Calculated properties

Compound, Space group, Case, Method, Remark, Result, observed
hcp hafnium, -, "+1.5% biaxial strain in (10-10), no Poisson relaxation", DFT-r2SCAN, -, computed band gap 0.00 eV, "unstrained Hf (P63/mmc): band gap = 0 eV (a metal, no gap)"
MoTaO4, P-6m2, -, rev-vdW-DF2, -, volume 11.9 Å³ per atom, -
TiCrN2, P-3m1, +1% biaxial strain in the (0001) plane, DFT-PBEsol, -, net magnetic moment 0.56 μB per atom, -
Au (gold), -, -, optB88-vdW, -, volume 18.0 Å³ per atom, volume = 16.96 Å³/atom (diffraction)
SrNbO2Se, P4/mmm, at 5 GPa, AM05, -, density of states within about 0.2 eV of the Fermi level 0.296 states/eV per atom, -
ordered Hf0.5Zr0.5Se0.75S1.25, -, "isolated sheet, biaxial in-plane strain ε = -1.5%", DFT-PBE, -, "hole mass (harmonic mean over directions) 0.202 m_e; energy relative to the unstrained cell 5.470 meV/atom; mean in-plane stress, positive in tension -1.404 N/m", -
V2Mn4O9, P-3c1, -, PBE+U, -, largest spin moment on one atom 4.560 μB, -
CrTa2C3, Immm, -, DFT-PBEsol, -, net magnetic moment 0.34 μB per atom, -
HfMnO3, R3c, (0001)-plane biaxial strain: -0.75%, DFT-PBE, -, volume 12.0 Å³ per atom, -
ordered Sn0.5Ge0.5Se, -, isolated sheet, rev-vdW-DF2, doubtful, electron affinity 3.88 eV, -
spinel cadmium chromium selenide, -, -, DFT-PBE, -, volume 22.9 Å³ per atom, volume = 22.12 Å³/atom (diffraction)
MoRu, P-6m2, at 2.5 GPa, rev-vdW-DF2, without LO-TO splitting, highest zone-center phonon frequency 172 cm⁻¹, -
InAg4Y, F-43m, -, DFT-PBE, -, computed band gap 0.00 eV, -
SnTiBa2O6, P4/mmm, (001)-plane biaxial strain: +0.5%, DFT-PBE, -, computed smallest direct gap 1.870 eV, -
Fe2LuO4, R-3m, nonmagnetic calculation, optB88-vdW, -, density of states within about 0.2 eV of the Fermi level 0.899 states/eV per atom, -
Ta2O5 (tantala), Cmmm, -2% [010] uniaxial strain, DFT (LDA), -, lowest optical phonon at the zone centre (negative if imaginary) -29.93 cm⁻¹, -
Sn3ZnMn2Sr2, I4mm, -, SevenNet-0 (machine-learned potential), -, bulk modulus 27 GPa, -
ZnCaGeAs2, P-6m2, -, rev-vdW-DF2, -, density of states within about 0.2 eV of the Fermi level 0.107 states/eV per atom, -
W3TaS8, Pmm2, (010)-plane biaxial strain: +1%, PBE+D3(BJ), -, "density of states within about 0.4 eV of the Fermi level 0.215 states/eV per atom; energy relative to the unstrained cell 3.066 meV/atom; mean in-plane stress, positive in tension 2.810 GPa", -
ordered Ir2Si0.5Ge0.5, P-6m2, -, DFT-PBEsol, -, density of states within about 0.2 eV of the Fermi level 0.484 states/eV per atom, -
LiRu2CuO6, R32, -, MACE-MPA-0 (machine-learned potential), -, elastic constant C44 71.13 GPa; Poisson's ratio (Hill average) 0.363; longitudinal speed of sound in a polycrystal 6.510 km/s; transverse speed of sound in a polycrystal 3.021 km/s; elastic Debye temperature 466.8 K, -
W3MoS7Se, P3m1, -0.5% uniaxial strain along [1-100], DFT-PBE, -, computed smallest direct gap 1.569 eV, -
tetragonal PTO, P4mm, (001)-plane biaxial strain: -1%, DFT-PBE, -, strain normal to the (001) plane 1.973 %, -
Hg2PI, R3m, -2.4% [11-20] uniaxial strain, PBE+D3(BJ), doubtful, density of states within about 0.2 eV of the Fermi level 0.048 states/eV per atom, -
CrTiCSi, R3m, -, DFT-r2SCAN, -, density of states within about 0.2 eV of the Fermi level 0.915 states/eV per atom; mean Fermi velocity 2.438 10⁵ m/s, -
InSc2N3, Immm, -2.4% [100] uniaxial strain, DFT-PBE, -, lowest optical phonon at the zone centre (negative if imaginary) 136.5 cm⁻¹; mean electronic relative permittivity 9.472; long-wavelength refractive index (mean over directions) 3.078, -
Fe2Ca2OS2F2, I4/mmm, same cell size and shape as Sr2Fe2OS2F2, DFT-PBEsol, -, mean distance to the nearest neighbour 2.284 Å; mean distance from the Ca site to its 4 nearest neighbours 2.372 Å, -
In2GeSiO7, Cm, (001)-plane biaxial strain: +0.8%, MACE-MPA-0 (machine-learned potential), -, "energy relative to the unstrained cell 0.839 meV/atom; mean in-plane stress, positive in tension 1.300 GPa", -
ordered W0.5Mo0.5S2, P-6m2, (0001)-plane biaxial strain: +0.75%, optB88-vdW, -, lowest optical phonon at the zone centre (negative if imaginary) 30.17 cm⁻¹, -
AlCu2Ag, F-43m, -, WC, -, volume 13.6 Å³ per atom, -
B2NP, P-6m2, -, rev-vdW-DF2, -, volume 13.2 Å³ per atom, -
PbH2 (lead dihydride), P4_12_12, -, DFT-r2SCAN, -, volume 17.3 Å³ per atom, -